{"compound": "chlorothiazide form I (C7H6ClN3O4S2)", "system": "ε_biax = +1.5% in the (001) plane", "method": "rVV10", "remark": "doubtful", "directionally averaged hole effective mass (harmonic mean) [m₀]": 4.857}
{"compound": "Ca2BiTaO6", "space_group": "Fm-3m", "method": "r²SCAN", "calculated band-gap energy [eV]": 2.30}
{"compound": "Pb2SnSSe2", "space_group": "P-3m1, No. 164", "method": "HSE06", "calculated lowest direct band-gap energy E_dir [eV]": 0.440}
{"compound": "Ti2Co", "space_group": "I4/mmm, No. 139", "system": "under uniaxial strain of +2.4% in the [110] direction", "observed": "unstrained Ti2Co (Fd-3m): volume = 12.70 Å³/atom (diffraction)", "method": "PET-OMat-S (machine-learned potential)", "volume per atom [A^3/atom]": 14.4}
{"compound": "spinel CuRh2S4", "space_group": "Fd-3m", "method": "r²SCAN", "remark": "doubtful: the average over energy may be far from the value at the Fermi level itself, and can even change the other way", "N(E) within ~0.4 eV of EF [states/eV per atom]": 0.495}
{"compound": "IrCo2CuAl4", "space_group": "R-3m, No. 166", "method": "r²SCAN", "remark": "doubtful: the cells may be in different spin or electronic states, so their differences needn't come from the stated change", "crystal density [g/cm3]": 8.136, "average nearest-neighbor distance [angstrom]": 2.506, "unit-cell parameter a [angstrom]": 4.111, "c-axis lattice parameter [angstrom]": 20.15, "average of the 8 shortest interatomic distances from the Cu site [angstrom]": 2.506}
{"compound": "Ni5S5O3", "space_group": "Cm, No. 8", "method": "PBEsol+DMFT", "largest persistent d-electron local moment in the paramagnet [μ_B]": 0.376, "largest instantaneous d-shell magnetic moment [μ_B]": 1.250, "quasiparticle mass renormalisation": 1.532}
{"compound": "WMoAs2Br2", "space_group": "P3m1, No. 156", "system": "ε_biax = -2% in the (0001) plane", "method": "r2SCAN+rVV10", "CBM effective mass [m₀]": 0.44}
{"compound": "Li4In2Al2Se3S5", "space_group": "P1, No. 1", "system": "ε_biax = +1% in the (100) plane", "method": "PET-OMAD-S (machine-learned potential)", "volume per atom [A^3/atom]": 22.4}
{"compound": "MnCu4ZnAlGa", "space_group": "P4/mmm", "system": "on the lattice of MnCu4ZnInGa", "method": "PBEsol", "calculated band-gap energy [eV]": 0.00}
{"compound": "Ba3In2As2P2", "space_group": "Cm, No. 8", "method": "HSE06", "calculated band-gap energy [eV]": 0.77}
{"compound": "Fe3Ni", "space_group": "Immm, No. 71", "system": "pressure: 8 GPa", "method": "PBEsol+SOC", "calculated band-gap energy [eV]": 0.00}
{"compound": "ε-Fe2N-type W2C", "system": "ε_biax = +2% in the (11-20) plane", "method": "rSCAN", "volume per atom [A^3/atom]": 12.8}
{"compound": "Nb3Cu", "space_group": "Pm-3n, No. 223", "system": "fixed Nb3Au cell", "method": "r²SCAN", "compression modulus [GPa]": 133}
{"compound": "Sn4SSeTe2", "space_group": "C2/m, No. 12", "system": "fixed Pb4SSeTe2 cell", "method": "r²SCAN", "average nearest-neighbor distance [angstrom]": 3.094, "average of the 6 shortest interatomic distances from the Sn site [angstrom]": 3.153}
{"compound": "BaZnO2", "space_group": "P3121, No. 152", "system": "under biaxial strain of -2.4% in the (10-10) plane, other dimensions fixed", "method": "rigid-ion Morse (force field)", "strain energy [meV/atom]": 10.80, "average in-plane stress (tensile positive) [GPa]": -4.443}
{"compound": "TlNO2", "space_group": "P3121, No. 152", "system": "ε_biax = -2.4% in the (0001) plane", "method": "PBEsol", "directionally averaged hole effective mass (harmonic mean) [m₀]": 1.255, "strain energy [meV/atom]": 3.306, "average in-plane stress (tensile positive) [GPa]": -1.200}
{"compound": "AgAlO2", "space_group": "R-3m, No. 166", "system": "fixed AgGaO2 cell", "observed": "unstrained AgAlO2 (3-layer polytype, R-3m): band gap = 3.2 eV (powder, diffuse reflectance)", "method": "MN12-SX", "calculated band-gap energy [eV]": 2.81}
{"compound": "Li2BeSnSe4", "space_group": "I-4, No. 82", "system": "pressure: 1.5 GPa", "method": "LDA", "directionally averaged hole effective mass (harmonic mean) [m₀]": 0.470}
{"compound": "BeZnSn2As4", "space_group": "I-42m", "method": "r²SCAN", "E_form [eV/atom]": -0.26}
{"compound": "Pb5CdSeTe5", "space_group": "P3m1, No. 156", "system": "ε_biax = -1.6% in the (0001) plane", "method": "HSE06", "calculated lowest direct band-gap energy E_dir [eV]": 1.144, "directionally averaged hole effective mass (harmonic mean) [m₀]": 0.184, "strain energy [meV/atom]": 3.648, "average in-plane stress (tensile positive) [GPa]": -1.087}
{"compound": "Ac2HfN2Te2", "space_group": "I4/mmm", "method": "PBEsol", "extinction coefficient at 193 nm": 2.192}
{"compound": "AuAgO2", "space_group": "R-3m, No. 166", "system": "fixed ScAgO2 cell", "method": "rSCAN", "N(E) within ~0.2 eV of EF [states/eV per atom]": 0.746, "mean Fermi speed [10⁵ m/s]": 2.299}
{"compound": "UPd5Al2", "space_group": "I4/mmm, No. 139", "system": "ε_biax = +2.25% in the (110) plane", "method": "r²SCAN", "net magnetic moment μ [μ_B/atom]": 0.31}